First-principles data

At the PBEsol level, CdZn₂Te₃ (space group P3m1) (remark: without LO-TO splitting) shows a top zone-centre optical mode of 186 cm^-1.

In the lab, unstrained SO2 (Aea2) shows a volume of 18.45 Å³/atom (143 K, diffraction). At the r2SCAN+D3(BJ) level, sulphur dioxide (SO₂) (space group Aea2) (uniaxial strain ∥ [010]: -1%) shows a cell volume per atom of 16.8 Å^3/atom.